First-principles data

Hf3TaSe8 (P-3m1) / r2SCAN+rVV10 / formation enthalpy: -1.37 eV atom⁻¹
AgCd2GaO4 (Aem2) / DFT (PBEsol) / formation enthalpy: -1.09 eV atom⁻¹
K4Cu2AsSb (No. 38) / DFT (PBEsol) / formation enthalpy: -0.31 eV atom⁻¹
Al3N2As (No. 119) / r2SCAN meta-GGA (remark: without LO-TO splitting) / highest phonon wavenumber at q = 0 (without LO–TO splitting): 639 1/cm
MgCd5S3Te3 (No. 156) / DFT (PBEsol) / formation enthalpy: -0.54 eV atom⁻¹
LuSbO4 (No. 88) / HSE06 hybrid DFT / calculated energy band gap: 4.32 eV
U3Si2C2 (No. 139) / DFT (PBEsol) (remark: doubtful) / highest spin magnetic moment among all atomic sites: 1.226 μB
BaCoCu2 (R-3m) / DFT (PBEsol) / calculated energy band gap: 0.00 eV
tantalum selenide TaSe2 (No. 160), external pressure of 6 GPa / r2SCAN+rVV10 / cell volume per atom: 20.2 Å³/atom [observed: TaSe2 (P63/mmc) at ambient pressure: volume 21.75 Å³/atom (diffraction)]
lutetium scandium germanide Lu3ScGe4 (No. 8), (010)-plane biaxial strain: -2% / HSE12 / calculated energy band gap: 0.00 eV
lithium magnesium iron oxide LiMgFeO3 (No. 44), +1.5% strain along [001], no Poisson relaxation / r2SCAN meta-GGA / m_e*: 3.42 m_0
aluminum scandium nitride AlSc4N5 (No. 87) / r2SCAN meta-GGA / Debye temperature from elastic wave velocities: 923.4 K
XeF2 (No. 139) / DFT-LDA / lowest zone-centre optic mode frequency (negative when imaginary): 128.3 1/cm
In4NP3 (No. 156) / GFN1-xTB (tight binding) / elastic modulus C44: 15.65 GPa / VRH Poisson's ratio: 0.347 / empirical-model Hv: 3.335 GPa / polycrystalline longitudinal sound velocity: 4.432 km/s / polycrystalline transverse sound velocity: 2.143 km/s / Debye temperature from elastic wave velocities: 247.1 K
CH8N4O4Te (P-1), -1% biaxial strain in the (100) plane / r2SCAN+rVV10 / m_e*: 0.94 m_0
Cu3CS4 (I-42m), -1% uniaxial strain along [001] / HISS (remark: doubtful: the average over energy may be far from the value at the Fermi level itself, and can even change the other way) / D(E) averaged from about 0.2 eV below to about 0.2 eV above E_F: 0.527 states/eV per atom
indium gallium aluminum nitride InGa2Al3N6 (No. 38) / r2SCAN meta-GGA / calculated energy band gap: 2.02 eV
Au8Zn2Al (C2/m), -3% biaxial strain in the (100) plane, other dimensions held / HSE06 hybrid DFT / calculated energy band gap: 0.00 eV
Sr2BO3Br (No. 150) / HSE06 hybrid DFT / formation enthalpy: -2.74 eV atom⁻¹
chalcopyrite AgAlSe2 (I-42d), +1% biaxial strain in the (001) plane, other dimensions held / HSE06 hybrid DFT / mean NN distance: 2.481 Å / minimum first-shell distance around Ag: 2.698 Å / longest center-to-vertex distance in the Ag coordination polyhedron: 2.698 Å
calcium iridium gallium oxide Ca2IrGaO6 (No. 12) / r2SCAN+rVV10 (remark: doubtful: it includes the strain energy of another functional's geometry) / formation enthalpy: -2.22 eV atom⁻¹
zirconium palladium indium phosphide Zr2Pd2InP (No. 122), (100)-plane biaxial strain: +1.5% / HSE06 hybrid DFT / optical absorption threshold at 10 per micron: 1.398 eV / 589 nm reflectivity: 49.84 % / refractive index at 589 nm: 4.872 / k at 589 nm: 2.091 / refractive index at 193 nm: 1.898 / k at 193 nm: 2.355
magnesium lanthanum titanium oxide MgLa2TiO6 (No. 148) / G0W0+BSE (remark: doubtful) / lowest direct exciton binding energy: 0.721 eV / optical gap (lowest bright exciton): 5.152 eV / refractive index at 589 nm including excitonic effects: 2.191
1T-ZrTe2 (No. 164), -0.8% [1-100] uniaxial strain / HSE06+D3(BJ) / D(E) averaged from about 0.2 eV below to about 0.2 eV above E_F: 0.145 states/eV per atom